Fe9Nb2Hf in R-3m
functional: r²SCAN
remark: metallic, and in good metals electrons carry most of the heat
K/G: 1.78
longitudinal sound velocity: 5.77 km/s
sound velocity vT (shear mode): 3.27 km/s
average sound velocity: 3.63 km/s
θ_Debye: 454 K
κ_min: 1.2 W/m-K

perovskite rubidium copper trifluoride in I4/mcm
functional: r²SCAN
K/G: 1.75
longitudinal sound velocity: 4.31 km/s
sound velocity vT (shear mode): 2.46 km/s
average sound velocity: 2.73 km/s
θ_Debye: 336 K
κ_min: 0.87 W/m-K

Sn4Mg2Ca3 in C2/m
functional: r²SCAN
remark: metallic, and in good metals electrons carry most of the heat
K/G: 1.60
longitudinal sound velocity: 4.26 km/s
sound velocity vT (shear mode): 2.49 km/s
average sound velocity: 2.76 km/s
θ_Debye: 270 K
κ_min: 0.55 W/m-K

IrSF in P3m1
functional: r2SCAN+rVV10
K/G: 1.63
longitudinal sound velocity: 3.64 km/s
sound velocity vT (shear mode): 2.11 km/s
average sound velocity: 2.34 km/s
θ_Debye: 282 K
κ_min: 0.71 W/m-K

VMgTeO6 in P-31c
functional: r²SCAN
K/G: 1.86
longitudinal sound velocity: 6.64 km/s
sound velocity vT (shear mode): 3.72 km/s
average sound velocity: 4.14 km/s
θ_Debye: 554 K
κ_min: 1.6 W/m-K

InAuCuSc in F-43m
functional: r²SCAN
remark: metallic, and in good metals electrons carry most of the heat
K/G: 3.41
longitudinal sound velocity: 4.01 km/s
sound velocity vT (shear mode): 1.84 km/s
average sound velocity: 2.07 km/s
θ_Debye: 237 K
κ_min: 0.63 W/m-K

Au2RhLa2 in C2/m
functional: r²SCAN
remark: metallic, and in good metals electrons carry most of the heat
K/G: 4.35
longitudinal sound velocity: 3.03 km/s
sound velocity vT (shear mode): 1.27 km/s
average sound velocity: 1.44 km/s
θ_Debye: 146 K
κ_min: 0.36 W/m-K

Na2CeBr6 in R-3
functional: r2SCAN+rVV10
K/G: 1.91
longitudinal sound velocity: 2.39 km/s
sound velocity vT (shear mode): 1.33 km/s
average sound velocity: 1.48 km/s
θ_Debye: 139 K
κ_min: 0.28 W/m-K

NbSeS in R3m
functional: r2SCAN+rVV10
K/G: 1.59
longitudinal sound velocity: 4.07 km/s
sound velocity vT (shear mode): 2.38 km/s
average sound velocity: 2.64 km/s
θ_Debye: 285 K
κ_min: 0.65 W/m-K
experiment: NbSeS (alloy, P63/mmc): Debye temperature = 236 K (calorimetric, T^3 term of the normal-state low-temperature heat capacity)

Zn4Au5Ti in Pmmm
functional: r²SCAN
remark: metallic, and in good metals electrons carry most of the heat
K/G: 5.18
longitudinal sound velocity: 3.58 km/s
sound velocity vT (shear mode): 1.40 km/s
average sound velocity: 1.59 km/s
θ_Debye: 188 K
κ_min: 0.56 W/m-K

C12H7CuN6O2 in P2_1
functional: r2SCAN+rVV10
K/G: 2.40
longitudinal sound velocity: 3.85 km/s
sound velocity vT (shear mode): 1.99 km/s
average sound velocity: 2.23 km/s
θ_Debye: 295 K
κ_min: 0.86 W/m-K

AlIn4Sr5 in P4/mmm
functional: r²SCAN
remark: metallic, and in good metals electrons carry most of the heat
K/G: 1.59
longitudinal sound velocity: 3.50 km/s
sound velocity vT (shear mode): 2.05 km/s
average sound velocity: 2.27 km/s
θ_Debye: 211 K
κ_min: 0.41 W/m-K

ScNiON in P4/mmm
functional: r²SCAN
K/G: 1.54
longitudinal sound velocity: 8.49 km/s
sound velocity vT (shear mode): 5.01 km/s
average sound velocity: 5.55 km/s
θ_Debye: 761 K
κ_min: 2.2 W/m-K

Bi7O5F11 in C2
functional: r²SCAN
K/G: 2.09
longitudinal sound velocity: 3.54 km/s
sound velocity vT (shear mode): 1.91 km/s
average sound velocity: 2.14 km/s
θ_Debye: 259 K
κ_min: 0.68 W/m-K

C9H9Br2CuN2 in C2/m
functional: r2SCAN+rVV10
K/G: 2.43
longitudinal sound velocity: 3.22 km/s
sound velocity vT (shear mode): 1.66 km/s
average sound velocity: 1.86 km/s
θ_Debye: 248 K
κ_min: 0.73 W/m-K

Ir5Hf3B2 in P4/mbm
functional: r²SCAN
remark: metallic, and in good metals electrons carry most of the heat
K/G: 1.95
longitudinal sound velocity: 5.11 km/s
sound velocity vT (shear mode): 2.82 km/s
average sound velocity: 3.15 km/s
θ_Debye: 385 K
κ_min: 1.0 W/m-K